Computed values

| crystal | space group | system | functional | remark | result | measured |
|---|---|---|---|---|---|---|
| (100)-oriented SnSi2CGe2 surface | Imm2 | 3.8 Å thick | DFT (PBE) | - | surface energy σ 0.75 J/m^2 | - |
| C | - | substitutional N atom in a sheet, 5.56% N-doped, at an in-plane biaxial strain of +1.5% | DFT (PBEsol) | - | work function Φ 3.47 eV | - |
| (10-10)-oriented hcp Y surface | P63/mmc | 12.5 Å thick | DFT (PBEsol) | - | work function Φ 3.36 eV | Y (P63/mmc): work function 3.23 eV |
| ZrPtS2Se2 | Pm | 2D sheet, 2 monolayers | DFT (LDA) | doubtful | ionisation energy 5.72 eV | - |
| TiGeSi | C2/c | (110) surface, 7.6 Å film | DFT (PBEsol) | - | electronic density of states near the Fermi level (within about 0.2 eV) 0.632 states/eV per atom | - |
| Cd5S3Se2 | R3m | In substituting for Cd (site 1 of 5), 6.67% In | DFT (PBE) | doubtful: the moment doesn't fit the electron count, so bands are partly filled on this k-mesh | theoretical max. energy gap near EF 0.492 eV; theoretical energy gap between occupied and unoccupied states 0.000 eV | - |
| orthorhombic LaScO3 | Pnma | (100) surface, 8.6 Å film | r²SCAN+D3(BJ) | - | theoretical Eg^dir 4.105 eV | bulk LaScO3 (Pnma): band gap 6.0 eV (onset of optical conductivity) |
| NaLaOSe | R3m | neutral Cu in an interstitial position, supercell size: 28 atoms | DFT (PBE) | - | maximum host-atom displacement 0.411 Å | - |
| AgBiSCl2 | Cmcm | (100) surface, 8.0 Å film | DFT (PBEsol) | - | theoretical band-gap energy 1.58 eV | - |
| La3YO6 | Pm | - | DFT (PBEsol) | - | polycrystalline shear modulus in the Voigt-Reuss-Hill approximation 38.15 GPa; Young's modulus E in the Hill approximation 103.8 GPa; Voigt-Reuss-Hill Poisson ratio ν_VRH 0.361; polycrystalline longitudinal elastic wave velocity vl 5.181 km/s; polycrystalline transverse sound velocity 2.418 km/s; ΘD (elastic) 326.4 K | - |
| PdCo2S4 | Fd-3m | - | DFT (r2SCAN) | - | electronic density of states near the Fermi level (within about 0.4 eV) 0.500 states/eV per atom | - |
| InGa3O6 | R3 | neutral Ga vacancy (site 2 of 3), 40-atom cell | DFT (PBEsol) | - | cell spin magnetic moment 3 μ_B; max. atomic spin moment ms 0.333 μ_B | - |
| hexagonal YPdAl | P-62m | - | DFT (PBE) | - | electronic density of states near the Fermi level (within about 0.4 eV) 0.682 states/eV per atom | - |
| KNa2BN2 | I4/mmm | Cu substituting for Na, 1 in 10 | MACE-MPA-0 (machine-learned potential) | - | energy of substitution 1.01 eV | - |
| B3C6PN2 | P1 | - | WC | doubtful: it includes the strain energy of another functional's geometry | enthalpy of mixing ΔH_mix from the Pmm2 end members BC2N and BC2P 110.0 meV/atom | - |
| cubic LaAlO3 | Pm-3m | - | BLYP | - | theoretical band-gap energy 3.68 eV | LaAlO3 (perovskite, R-3c): band gap 5.6 eV |